A (100) slab of MnNi2Zn [I4/mmm] (film 7.5 angstroms in thickness) was studied in HSE12s (remark: doubtful), where its work function equals 4.08 eV.

Within PBEsol, a (001) slab of CaGeO3 [C2/c] (film 8.0 angstroms in thickness) is found to have an ionization potential of 5.80 eV.

As measured, UPtGe (Imm2) has a = 4.329, b = 7.188, c = 7.517 Å (diffraction, on the paper's own axes). Within PBEsol, UPtGe [Imm2] is found to have a lattice constant a of 4.330 Å, a lattice constant b of 6.880 Å, a lattice constant c of 7.542 Å, a density of 14.95 g/cm³, a mean distance to the nearest neighbour of 2.679 Å and a shortest distance between two atoms of 2.519 Å.

Within r²SCAN, the (10-10) surface of Zr3Ti3GeSi2 [P-62m] (12.2 Å film) is found to have a mean distance to the nearest neighbour of 2.657 Å, a distance between the film's outermost nuclei of 10.79 Å and a shortest distance between two atoms of 2.581 Å.

Within HSE06, La2Ru2Ir2As3P [C2] (remark: doubtful: the cell and its end members may not have kept one structure) is found to have an energy of mixing from LaRuIrAs2 and LaRuIrP2 in the I-4m2 structure of -2.199 meV/atom.

Within LDA, a neutral Ni vacancy (site 5 of 6) in Pt2Ni6Ge3Si5 [Pm] (32-atom cell) is found to have a density of states within about 0.4 eV of the Fermi level of 0.320 states/eV per atom.

A (11-20) slab of Ni2AgAl3 [P3m1] (film 6.9 angstroms in thickness) was studied in GAM, where its work function equals 4.12 eV.

Pd substituting for Ag (10-fold site) in SrAuAg2 [R3m] (1 in 16) was studied in r2SCAN-L, where its density of states within about 0.4 eV of the Fermi level equals 0.329 states/eV per atom.

Within HISS, a (010) slab of Ga2Al2NP3 [Cm] (film 5.5 angstroms in thickness) is found to have an electron affinity of 4.46 eV.

A neutral Al vacancy (next to 3 Co and 3 Cu) in Hf2CoCu3Al2 [P3m1] (32-atom cell) was studied in r²SCAN, where its mean outward shift of the defect site's first shell of neighbours equals -0.022 Å and its largest shift of a host atom equals 0.082 Å.

Neutral carbon on the nitrogen site (site 2 of 3) in Hf5ZrC3N3 [P3m1] (36-atom cell, μ_i = μ_i(pure element)) was studied in MACE-MPA-0 (machine-learned potential), where its formation energy equals 1.41 eV.

Within HSE06, In substituting for Zn (12-fold site) in AgCu4Zn8 [C2/m] (1 in 16) is found to have a density of states within about 0.4 eV of the Fermi level of 0.153 states/eV per atom.

RbUAuSe3 [Cmcm] was studied in LDA, where its density of states within about 0.4 eV of the Fermi level equals 1.100 states/eV per atom, its spin polarisation near the Fermi level equals 98.45 % and its largest spin moment on one atom equals 1.903 μB.

Within HSE06, a (101) slab of NiAuIn4 [P4/mmm] (film 11.0 angstroms in thickness) is found to have a work function of 3.97 eV.

Within PBEsol, Sr2MgNiIn6 [P-3m1] is found to have an elastic constant C33 of 64.45 GPa, an elastic constant C44 of 20.58 GPa, a Poisson's ratio (Hill average) of 0.293, a longitudinal speed of sound in a polycrystal of 3.493 km/s, a transverse speed of sound in a polycrystal of 1.890 km/s and an elastic Debye temperature of 213.0 K.

Within HSE06, a (11-20) film of BaRhTeO6 (about 8 Å thick (on the ordered crystal's own axes)) is found to have a density of states within about 0.2 eV of the Fermi level of 0.202 states/eV per atom, a spin polarisation near the Fermi level of -100 % and a largest spin moment on one atom of 0.614 μB.

Within PBEsol, a (11-20) slab of IrB [P-6m2] (film 4.5 angstroms in thickness) is found to have a density of states within about 0.2 eV of the Fermi level of 0.632 states/eV per atom.

Zn substituting for Ni in BiNiF6 [R-3] (1 in 4) was studied in MS0 (remark: doubtful), where its spin polarisation near the Fermi level equals 24.05 % and its net spin moment of the cell equals 2.033 μB.

Within r²SCAN, a neutral W vacancy (site 1 of 2) in WIr2Rh [Amm2] (32-atom cell) is found to have a mean outward shift of the defect site's first shell of neighbours of 0.002 Å and a largest shift of a host atom of 0.036 Å.

Within BLYP, TiZr2Ga2 [P4/mbm] is found to have a net magnetic moment of 0.27 μB per atom.

Within r²SCAN, a (11-20) slab of RbLiRhF6 [P312] (film 7.9 angstroms in thickness) is found to have a mean distance to the nearest neighbour of 1.953 Å, a distance between the film's outermost nuclei of 7.293 Å and a shortest distance between two atoms of 1.713 Å.

Within r2SCAN+D3(BJ), SnWMoSe3S3 [Cm] is found to have a density of 6.366 g/cm³, a mean distance to the nearest neighbour of 2.475 Å, a lattice constant a of 16.24 Å, a lattice constant b of 3.365 Å, a lattice constant c of 7.422 Å and a β of the conventional cell of 109.8 °.

Within PBEsol, MnCr3Al4B4 [Cm] is found to have a mean distance from Mn to its 6 nearest neighbours of 2.115 Å and a mean distance from Cr to its 6 nearest neighbours of 2.124 Å.

Within HSE12s, Ru4BeSn7 [Imma] (two widely spaced dopants) (remark: doubtful: it includes the strain energy of another functional's geometry) is found to have an interaction energy of the pair (negative for attraction) of -0.198 eV.

Within BEEF-vdW, a sheet of SnTiNb2S8 [C2] (1 layer) is found to have a work function of 5.80 eV.

Within PBEsol, CoPdNi6 [Cmmm] is found to have a lattice constant a of 4.987 Å, a lattice constant b of 7.029 Å and a lattice constant c of 5.011 Å.

Within HSE06, Si9C [I-4] is found to have a calculated widest gap near the Fermi level of 1.364 eV and a calculated gap between filled and empty levels of 1.364 eV.

ZnGeAs2 [P-4m2] was studied in PBEsol, where its density of states within about 0.4 eV of the Fermi level equals 0.079 states/eV per atom.

Within HSE06, Mg3CdS2Se2 [Cmm2] is found to have a lattice constant a of 8.268 Å, a lattice constant b of 8.286 Å and a lattice constant c of 5.847 Å.

Within HSE06, RuNi4Ga5 [P4/mmm] is found to have a calculated band gap of 0.00 eV.

A (10-10) slab of Mg2MnPd3 [P-3m1] (film 7.6 angstroms in thickness) was studied in HSE06 (remark: not the ground state; doubtful: it includes the strain energy of another functional's geometry), where its surface energy equals 1.36 J/m².

Within HSE06, an indium substitutional on manganese in a sheet of HMnCl3 (1-in-6 replacement) (remark: not the ground state; doubtful) is found to have an ionization potential of 5.92 eV.